First-principles data

formula	space group	case	theory	remark	result	lab value
Nb-Sn compound NbSn2	I4/mcm	-	PET-MAD-S 1.6 (machine-learned potential)	-	lowest ω_opt(Γ) (< 0 if imaginary) 72.08 cm^-1	-
V	Im-3m	+1.5% uniaxial strain along [111], other dimensions held	r2SCAN+rVV10	-	DOS within ~0.2 eV of E_F 1.707 states/eV per atom; mean Fermi velocity ⟨v_F⟩ 4.062 10⁵ m/s; direction-averaged Drude plasma frequency 8.119 eV; in-plane Drude plasma frequency 8.095 eV; c-axis unscreened plasma energy 8.168 eV; ρ_0λ averaged over transport directions 3.553 10⁻¹⁶ Ω m²	unstrained V (Im-3m): plasma energy = 5.2 eV, plasma energy = 5.16 eV (Drude fit by eye to infrared optical constants), plasma energy = 4.9 eV (295 K, Drude fit)
CuBiOTe	P4/nmm	+0.75% uniaxial strain along [100]	HSEsol+SOC	-	cell volume per atom 18.9 Å^3/atom	-
CsNaPtH2	R3m	-	WC	-	theoretical minimum direct band gap 2.070 eV	-
Li3Ag3Sb2O8	R3	-	MACE-MPA-0 (machine-learned potential)	-	ΔH_f -1.23 eV atom⁻¹	-
ZrPtGe (zirconium platinum germanide)	P6_3mc	-	SOGGA	-	DOS within ~0.2 eV of E_F 0.261 states/eV per atom	-
AuAgCl6	R-3	-1.5% biaxial strain in the (0001) plane, other dimensions held	PBEsol	-	E(ε) − E(0) 1.513 meV per atom; mean in-plane stress (negative in compression) -0.528 GPa	-
Cu4SnSiS6	Cm	-3.6% biaxial strain parallel to (001), zero out-of-plane strain	GW (G0W0@PBEsol)	-	theoretical minimum direct band gap 1.094 eV	unstrained Cu2Sn0.5Si0.5S3 (alloy, Cc): band gap = 1.4 eV
CuAgSe4O10	P-1	-	rVV10	doubtful	theoretical E_g 0.15 eV	-
MgZn3F8	Immm	-	r2SCAN	-	static dielectric constant ε_0 6.9	-
ZnPInS4	Imma	-	HSE06	-	theoretical E_g 1.35 eV	-
cotunnite hafnium(IV) oxide	-	+2.4% biaxial strain parallel to (001), zero out-of-plane strain	r2SCAN	-	mean nearest-neighbour distance 2.136 Å; minimum distance from Hf to its nearest neighbors 2.125 Å; first-shell Hf bond distance (max.) 2.642 Å	-
Mn3Si	P63/mmc	on the lattice of Mn3Ge	HSE06	-	theoretical E_g 0.00 eV	unstrained Mn3Si (Fm-3m): band gap = 0 eV (metallic, no gap)
Ba2MgTe2Cl2	I4/mmm	-	r2SCAN+rVV10+SOC	-	ΔH_f -1.98 eV atom⁻¹	-
MgCd3S4	P-43m	-2.4% biaxial strain in the (001) plane, other dimensions held	DD-PBE0	-	theoretical E_g 3.10 eV	-
Y2GaSi2 (yttrium gallium silicide)	P4/mbm	-	LDA (VWN)	doubtful: the k-mesh, or the interpolation on it, may be too coarse	DOS within ~0.2 eV of E_F 0.402 states/eV per atom	-
V3Fe5	R32	-	PBEsol	doubtful	S-wave velocity of the polycrystalline material 3.737 km s⁻¹; Debye temperature from elastic constants 552.9 K	-
Ca4Sc6O13 (calcium scandium oxide)	I-43m	-	rigid-ion Morse (force field)	without LO-TO splitting	highest optical phonon frequency at Γ 776 cm^-1	-
ordered In0.5Al0.5P	P-4m2	-	vdW-DF2	-	theoretical minimum direct band gap 1.085 eV	In0.5Al0.5P (alloy, F-43m): smallest direct gap = 2.61 eV (film, 6e+17 carriers per cm³, p-type cladding layer in laser structure, photoreflectance)
Li2BeSnS4 (lithium beryllium tin sulfide)	I-4	-	MACE-MPA-0 (machine-learned potential)	without LO-TO splitting	highest optical phonon frequency at Γ 473 cm^-1	-
In3PAs2	P63mc	-	PBEsol	-	cell volume per atom 27.2 Å^3/atom	-
CsCl-type LuHg	-	-	r2SCAN	-	DOS within ~0.2 eV of E_F 0.531 states/eV per atom; mean Fermi velocity ⟨v_F⟩ 6.812 10⁵ m/s	-
Ru-Ir compound Ru7Ir	Cmm2	-	HSE06	doubtful: it includes the strain energy of another functional's geometry	ΔH_f -0.02 eV atom⁻¹	-
Ag2CdZrS4 (silver cadmium zirconium sulfide)	I-42m	(100)-plane biaxial strain: -1.5%	WC	-	theoretical E_g 1.20 eV	-
As3BN4	P-43m	-	SevenNet-0 (machine-learned potential)	-	cell volume per atom 10.1 Å^3/atom	-
MgLaAgGe2	F222	-	OFR2	-	DOS within ~0.4 eV of E_F 0.432 states/eV per atom	-
CdMgSSe	P-4m2	-	PBEsol	-	Debye temperature from elastic constants 227.7 K	-
In2Ga2P3Sb	Cmm2	-	PET-OMAD-S (machine-learned potential)	without LO-TO splitting	highest optical phonon frequency at Γ 317 cm^-1	-
GeP2	Pa-3	-	MACE-MPA-0 (machine-learned potential)	without LO-TO splitting	highest optical phonon frequency at Γ 464 cm^-1	-
AgAuS2	C2/m	-	HISS	-	theoretical E_g 1.53 eV	-
Zr-Ti-Rh compound ZrTiRh	P4/nmm	-	PET-OMat-S (machine-learned potential)	-	ΔH_f -0.56 eV atom⁻¹	-
SrPbSn2O6 (strontium lead tin oxide)	R3	under uniaxial strain of +0.8% in the [0001] direction	PBEsol	-	E(ε) − E(0) 0.207 meV per atom; σ_uniaxial (tensile > 0) 0.552 GPa	-